According to HSE06, Hf₂ZrPt (No. 123) has a calculated VBM–CBM gap of 0.00 eV.
At the r²SCAN0 level, Sr₂Ga₂Al₂TeS₇ (No. 8) ([100] axis strained uniaxially by +1.2%) shows a calculated VBM–CBM gap of 4.70 eV.
At the PBEsol level, TiVW (P3m1) shows a calculated VBM–CBM gap of 0.00 eV.
According to GAM, LiClF₂ (No. 194) has a calculated VBM–CBM gap of 1.89 eV.
According to HISS, Ti₆NbAlC₄ (No. 187) has a calculated VBM–CBM gap of 0.00 eV.
According to HSE06, Co₁₀SiGe (No. 12) has a calculated VBM–CBM gap of 0.00 eV.
At the BEEF-vdW level, Sc₄SnC₂Sb (No. 187) shows a calculated VBM–CBM gap of 0.00 eV.
According to HSE06, Cs2TiBr5I (I4mm) (+1% biaxial strain in the (110) plane, other dimensions held) has a calculated VBM–CBM gap of 2.36 eV.
At the optB88-vdW level, BaSrPb4Te6 (C2/m) (-1.2% uniaxial strain along [010]) shows a calculated VBM–CBM gap of 1.33 eV.
At the TASK level, Rb₄GaBr₅ (No. 79) shows a calculated VBM–CBM gap of 5.29 eV.
At the PBEsol+D3 level, Sr2CaSbBr2Cl (P4/mmm) shows a calculated VBM–CBM gap of 1.40 eV.
According to AM05, Hf₄PtZn (No. 65) has a calculated VBM–CBM gap of 0.00 eV.
According to GLLB-SC, BSb (P42/mnm) has a calculated VBM–CBM gap of 1.06 eV.
According to M06-HF, Ga₂NP (No. 26) has a calculated VBM–CBM gap of 6.21 eV.
At the PBEsol level, Cs₂ZnI₃Cl (No. 71) shows a calculated VBM–CBM gap of 1.74 eV.
At the DSH level, Zn₂ScIn₃O₈ (No. 166) shows a calculated VBM–CBM gap of 4.63 eV.
According to r²SCAN+SOC, BaPdCdGa (No. 160) (uniaxial ε_[0001] = +2%, ε_⊥ = 0) has a calculated VBM–CBM gap of 0.00 eV.
According to HSE06, MnRuNiAl (F-43m) (+1.5% uniaxial strain along [001]) has a calculated VBM–CBM gap of 0.00 eV.
At the HSEsol level, Zr₂In (No. 139) shows a calculated VBM–CBM gap of 0.00 eV.
According to r²SCAN+SOC, ZnAu (No. 166) (1/1 superlattice) has a calculated VBM–CBM gap of 0.00 eV. Experimentally, ZnAu (CsCl type, Pm-3m) has a band gap of 0 eV (a metal, no gap).
According to MS2, GaAlSSe2 (Cc) has a calculated VBM–CBM gap of 2.74 eV.
At the PBEsol level, GaAl₅N₆ (No. 156) shows a calculated VBM–CBM gap of 2.78 eV.
According to HSE06, Rh2O3(II)-type Ga₂O₃ ((010) biaxial strain, ε = +1%) has a calculated VBM–CBM gap of 4.17 eV. In the lab, unstrained Ga2O3 (β, C2/m) shows a band gap of 4.8 eV (298 K).
At the SCAN+rVV10 level, FeSi-type RuGe ([110] axis strained uniaxially by -1%) shows a calculated VBM–CBM gap of 0.17 eV. In the lab, unstrained RuGe (B20 cubic, P213) shows a band gap of 0.15 eV (ceramic, electrical resistivity).